Computed values

CaVO3 (Cmcm) by DFT-r2SCAN (remark: doubtful: two programs disagree under PBEsol) → largest spin moment on one atom 0.794 μB
CdI2-type VI2, -1.5% uniaxial strain parallel to [1-100] by DD-RSH-CAM → largest spin moment on one atom 2.846 μB
CuAgCoBr4 (I-4, tetragonal), +1.5% uniaxial strain parallel to [110] by DFT (LDA) → largest spin moment on one atom 2.381 μB
RbCrS2 (R3m, rhombohedral), (10-10) biaxial strain, ε = +1% by revTPSS → largest spin moment on one atom 3.005 μB
MnAlPb (Pnma) by DFT-r2SCAN → largest spin moment on one atom 3.766 μB
HfCrSi2C4 (P3m1) by HISS → largest spin moment on one atom 2.244 μB
NaMoTl2F6 (Fm-3m, cubic), (111)-plane biaxial strain: +2%, cell clamped out of plane by DFT-PBEsol → largest spin moment on one atom 1.893 μB, energy relative to the unstrained cell 3.731 meV/atom, mean in-plane stress, positive in tension 1.782 GPa
Cd2Mn2SeTe3 (P3m1, trigonal) by DFT-HSE06 (remark: not the ground state) → largest spin moment on one atom 4.554 μB
MoI3 (C2/m, monoclinic) by DFT-HSE06 → largest spin moment on one atom 2.523 μB
PuCl3 (P63/m), +4.5% biaxial strain in the (0001) plane, other dimensions held by PBEsol+SOC → largest spin moment on one atom 4.658 μB, largest orbital moment on one atom, in size 3.467 μB
AgCuAsO4 (I-4), +3% shear strain between [100] and [001] by DFT-PBEsol → largest spin moment on one atom 0.508 μB, energy relative to the unstrained cell 0.839 meV/atom, shear stress 0.680 GPa
NaRuO3 (P21/m) by DFT-HSE06 → largest spin moment on one atom 0.499 μB
Ni2Ta4S7O5 (Amm2, orthorhombic) by DFT-HSE06 → largest spin moment on one atom 1.008 μB
ZrVO4 (Pc, monoclinic) by DFT-r2SCAN → largest spin moment on one atom 0.843 μB
Ni2Ge3O8 (C2/m, monoclinic) by SOGGA → largest spin moment on one atom 1.563 μB
FeAs2O (Pmc2_1, orthorhombic), -1.2% uniaxial strain parallel to [100] by SOGGA → largest spin moment on one atom 3.089 μB
FeTiF6 (P-1) by MS1 (remark: not the ground state) → largest spin moment on one atom 3.766 μB
Cs3CuF6 (P-1), at 6 GPa by DFT-HSE06 → largest spin moment on one atom 1.303 μB
FrRuF6 (R-3m) by r²SCAN+rVV10 → largest spin moment on one atom 1.836 μB
AcCuF6 (C2/m, monoclinic), 2.5 GPa by DFT (LDA) → largest spin moment on one atom 1.041 μB
Li2CrOF5 (Cm, monoclinic) by AM05 → largest spin moment on one atom 1.069 μB
PbMnF6 (R-3m) by r²SCAN+rVV10 → largest spin moment on one atom 2.560 μB
BaSr2NiO4 (C2/c, monoclinic) by LDA+U → largest spin moment on one atom 1.435 μB
InGaAlVAs4 (Pm, monoclinic), +1.6% uniaxial strain parallel to [100] by r²SCAN0 → largest spin moment on one atom 2.014 μB, energy relative to the unstrained cell 1.782 meV/atom, uniaxial stress, positive in tension 1.479 GPa
LiLu2RuO6 (P2_1/c, monoclinic), fixed LiLa2RuO6 cell by HISS (remark: doubtful: differences from other cells or methods may come from unequal k-meshes, smearings or other settings) → largest spin moment on one atom 2.015 μB
α-O (C2/m, monoclinic), 1.5 GPa by PBEsol+D3(BJ) → largest spin moment on one atom 0.809 μB
CrSiTe3 (R-3, rhombohedral), +0.8% uniaxial strain parallel to [1-100] by rVV10 → largest spin moment on one atom 3.122 μB, energy relative to the unstrained cell 0.451 meV/atom, uniaxial stress, positive in tension 0.628 GPa; vs expt.: unstrained CrSiTe3 (layered rhombohedral, R-3): ordered moment 2.86 μB (single crystal, for Cr, 2 K, dc magnetization)
V2MoS5Te (P3m1) by HISS → largest spin moment on one atom 1.699 μB
Sm6IrO12 (R-3), on the lattice of La6IrO12 by DFT-r2SCAN (remark: doubtful) → largest spin moment on one atom 4.952 μB
hexagonal Gd2O3, shear strain of +1.12% between the [1-100] and [0001] directions by DFT-PBEsol → largest spin moment on one atom 6.839 μB, energy relative to the unstrained cell 0.427 meV/atom, shear stress 0.884 GPa
ScSbNi2O6 (R3, rhombohedral) by r²SCAN+rVV10 (remark: not the ground state) → largest spin moment on one atom 1.678 μB; vs expt.: ordered moment 1.72 μB (for Ni, 4 K, neutron powder diffraction)
LiFeF6 (R-3, rhombohedral), shear strain of +3.6% between the [0001] and [11-20] directions by DFT-PBEsol → largest spin moment on one atom 2.217 μB, energy relative to the unstrained cell 0.832 meV/atom, shear stress 0.623 GPa